DFT results

At the HSE06@PBE level, the (010) surface of SiGeO4 (Cmmm) (6.2 Å film) shows a calculated energy gap of 4.1 eV.

According to GGA-PBEsol, Ge_Al (next to 3 Al) in orthorhombic ordered LaAl1.5In0.5 (Pmm2) (1/12 substitution) has a substitution energy E_sub of -0.5 eV.

Experiment gives bulk HfS2 (1T, CdI2-type, P-3m1) a band gap of 1.99 eV (300 K, optical absorption). According to optB88-vdW, a sheet of 1T-HfS2 (P-3m1) (3 layers) has a calculated energy gap of 1.1 eV.

At the LDA level, the (11-20) surface of Al2NP (R-3m) (7.8 Å film) (remark: doubtful: it includes the strain energy of another functional's geometry) shows a surface formation energy of 1.0 J m-2.